Computed values

Task: estimate the DFT-r2SCAN result for Br substituting for Se (site 2 of 6) in Bi3InSe6 [P21/m] (1 in 24).
Answer: cell length a 12.48 angstrom, b 4.215 angstrom, c-axis length 12.67 angstrom, mean dopant-site bond length (CN = 4) 3.165 angstrom and ΔV/V (per-atom volumes) 0.584 %

Q: What does DFT-r2SCAN give for I incorporated on the Te sublattice (I_Te) (next to 1 Hg and 3 Zn) in trigonal HgSeTe3Zn3 [P3m1, no. 156] (1 in 12)?
A: The cell length a is 4.338 angstrom, the c-axis length is 14.43 angstrom, the mean dopant-site bond length (CN = 4) is 3.038 angstrom and the ΔV/V (per-atom volumes) is 2.364 %.

Task: estimate the DFT-r2SCAN result for Ti substituting for P in Cu3PSe4 [Pmn21] (1 in 4).
Answer: cell length a 7.687 angstrom, b 6.683 angstrom, c-axis length 6.431 angstrom, mean dopant-site bond length (CN = 4) 2.405 angstrom and ΔV/V (per-atom volumes) 1.220 %

Q: What does DFT-r2SCAN give for Al incorporated on the Zn sublattice (Al_Zn) (site 1 of 5) in triclinic HgSe6Zn5 [P1, no. 1] (1 in 20)?
A: The cell length a is 4.060 angstrom, the b is 6.669 angstrom, the c-axis length is 10.83 angstrom, the mean dopant-site bond length (CN = 4) is 2.433 angstrom and the ΔV/V (per-atom volumes) is 0.967 %.

Q: What does DFT-HSE06 give for MgCd4HgS6 [Cm]?
A: The cell length a is 15.28 angstrom, the b is 4.152 angstrom and the c-axis length is 9.844 angstrom.

Q: What does DFT-PBEsol give for Br incorporated on the Se sublattice (Br_Se) (site 2 of 2) in a sheet of Se4TeV (1 in 24)?
A: The cell length a is 5.990 angstrom, the b is 16.87 angstrom, the vertical height h between the lowest and highest atoms is 3.922 angstrom, the mean dopant-site bond length (CN = 3) is 2.776 angstrom and the relative change in area per atom is 2.970 %.

Task: estimate the DFT-PBEsol result for cubic B6Co21Sn2 [Fm-3m, no. 225].
Answer: cell length a 10.43 angstrom
Experimentally, B6Co21Sn2 (Fm-3m) has a = 10.601 Å (Cr23C6 type (tau)).

Q: What does DFT-r2SCAN give for tetragonal Nb2Ru3Ti [P4/mmm, no. 123]?
A: The cell length a is 3.065 angstrom, the c-axis length is 9.767 angstrom, the density is 9.719 g/cc, the mean nearest-neighbour distance is 2.693 angstrom and the shortest interatomic distance is 2.643 angstrom.

Q: What does DFT-r2SCAN give for vanadium incorporated on the Zr sublattice in B1 NZr (6.25% V)?
A: The cell length a is 4.566 angstrom, the mean dopant-site bond length (CN = 6) is 2.265 angstrom and the ΔV/V (per-atom volumes) is -1.452 %.

Q: What does DFT-r2SCAN give for orthorhombic Ir2Ni [Immm, no. 71]?
A: The cell length a is 2.703 angstrom, the b is 3.688 angstrom, the c-axis length is 7.846 angstrom, the density is 18.81 g/cc, the mean nearest-neighbour distance is 2.605 angstrom and the shortest interatomic distance is 2.594 angstrom.

Task: estimate the DFT-r2SCAN result for Ga incorporated on the B sublattice (Ga_B) in orthorhombic AlBNP [Pmc2_1, no. 26] (1 in 8).
Answer: cell length a 3.264 angstrom, b 5.748 angstrom, c-axis length 5.100 angstrom, mean dopant-site bond length (CN = 2) 1.962 angstrom and ΔV/V (per-atom volumes) 3.338 %

Q: What does DFT-r2SCAN give for trigonal Al3CuGa2Y3 [P31m, no. 157]?
A: The cell length a is 6.947 angstrom and the c-axis length is 4.252 angstrom.

Q: What does DFT-r2SCAN give for tetragonal CIn2Ti4 [I4_1/amd, no. 141]?
A: The cell length a is 4.202 angstrom and the c-axis length is 25.83 angstrom.

Q: What does DFT-PBEsol give for tetragonal MgNd2Ni2 [P4/mbm, no. 127]?
A: The cell length a is 7.338 angstrom, the c-axis length is 3.756 angstrom, the density is 7.064 g/cc, the mean nearest-neighbour distance is 2.758 angstrom and the shortest interatomic distance is 2.598 angstrom.
When MgNd2Ni2 (P4/mbm) is measured, a = 7.525 Å (X-ray diffraction).

Task: estimate the DFT-r2SCAN result for S incorporated on the As sublattice (S_As) (site 1 of 3) in monoclinic As3Ga4N [Pm, no. 6] (1 in 12).
Answer: cell length a 6.220 angstrom, b 3.807 angstrom, c-axis length 6.575 angstrom, mean dopant-site bond length (CN = 4) 2.409 angstrom and ΔV/V (per-atom volumes) -0.134 %

Q: What does DFT-r2SCAN give for S incorporated on the Te sublattice (S_Te) in Th3P4-type La3Te4 (1 in 16)?
A: The cell length a is 9.695 angstrom, the mean dopant-site bond length (CN = 9) is 3.510 angstrom and the ΔV/V (per-atom volumes) is -0.685 %.